First-principles data

| Formula | Space group | System | Theory | Remark | Atomic volume [Å3/atom] | measured |
|---|---|---|---|---|---|---|
| RbInSnBr6 | P312 | - | MACE-MPA-0 (machine-learned potential) | - | 42 | - |
| rock-salt CNb | #225 | +2% (110) biaxial strain | DFT (r2SCAN) | - | 12 | unstrained CNb (Fm-3m): volume = 11.16 Å³/atom (diffraction) |
| F6MnSn | #225 | - | WC | not the ground state | 17 | F6MnSn (R-3): volume = 14.93 Å³/atom (diffraction) |
| Mg2Al2S2Se3 | P-3m1 | -1.5% uniaxial strain along [1-100] | rVV10 | - | 22 | - |
| Hf2S3Se3Ti | #1 | at a pressure of 6 GPa | HSE06+D3(BJ) | - | 19 | - |
| MgPd2Zn3 | P6/mmm | - | HISS+SOC | - | 16 | - |
| ZnAl2Te4 | P-42m | - | PET-OMAD-S (machine-learned potential) | - | 30 | - |
| Ge3PtSr | #107 | ε_[001] = +3.6%, uniaxial | WC | - | 21 | - |
| Mg3SSe2 | #71 | +1% (001) biaxial strain | DFT (r2SCAN) | - | 20 | - |
| AlPd2Ta | #123 | -1% (001) biaxial strain | DFT-PBEsol | - | 15 | - |
| Cu2In2SO3 | Cm | - | MACE-MPA-0+D3(BJ) (machine-learned potential) | doubtful: the cells may differ in a second way, such as a distortion that only some of them made, so their differences needn't come from the stated change | 15 | - |
| Pt2S3Te | #156 | -1.5% (0001) biaxial strain | r²SCAN+D3(BJ) | - | 20 | - |
| B4TiV | #191 | (2+2) SL | PET-OMAD-S (machine-learned potential) | - | 8 | - |
| Al6BaPt | #123 | - | PET-OMAD-S (machine-learned potential) | - | 20 | - |
| Be2Cd3S4Se | #8 | - | DFT (r2SCAN) | - | 21 | - |
| In2NiSc3 | #123 | - | r²SCAN+rVV10 | - | 20 | - |
| InPt2SbTi2 | #122 | - | AM05 | - | 19 | - |
| B3 AlAs | - | -0.75% (110) biaxial strain | rSCAN | - | 23 | unstrained AlAs (F-43m): volume = 22.67 Å³/atom (diffraction) |
| InGaAlSb3 | Cmc21 | - | DFT-PBEsol | - | 31 | - |
| CuLaZn2 | #160 | - | vdW-DF-C09 | - | 19 | - |
| Si5Sn3 | #160 | at a pressure of 2 GPa | r²SCAN+rVV10+SOC | - | 24 | - |
| N | #20 | at a pressure of 3 GPa | r²SCAN+D3(BJ)-ATM | - | 15 | - |
| BiNaO6Sc2 | #146 | - | hybrid DFT (HSE06) | - | 13 | - |
| Mg2STe | #160 | - | SCAN+rVV10 | - | 27 | - |
| CoSc4 | #87 | -0.5% (100) biaxial strain | DFT (r2SCAN) | - | 21 | - |
| HfTiSi2C4 | P3m1 | - | PET-MAD-S 1.6+D3(BJ) (machine-learned potential) | - | 12 | - |
| CoSn4 | #68 | - | AM05 | - | 22 | - |
| corundum-type Ga2O3 | - | ε_[1-100] = +1.5%, uniaxial | PET-OMat-S (machine-learned potential) | - | 10 | unstrained Ga2O3 (C2/m): volume = 10.44 Å³/atom (273 K, diffraction) |
| Bi2S3 | #167 | ε_[0001] = -0.8%, uniaxial | DFT-PBEsol | - | 27 | unstrained Bi2S3 (Pnma): volume = 25.36 Å³/atom (diffraction) |
| AlB2-type B2Sc | - | +1.6% (0001) biaxial strain | PET-OMat-S (machine-learned potential) | - | 10 | unstrained B2Sc (P6/mmm): volume = 10.08 Å³/atom (diffraction) |
| LiBa4B3N6 | Im-3m | - | DFT (r2SCAN) | - | 17 | - |
| beta-ErH2 | #225 | +1% (110) biaxial strain | DFT (r2SCAN) | - | 12 | unstrained ErH2 (Fm-3m): volume = 11.20 Å³/atom (diffraction) |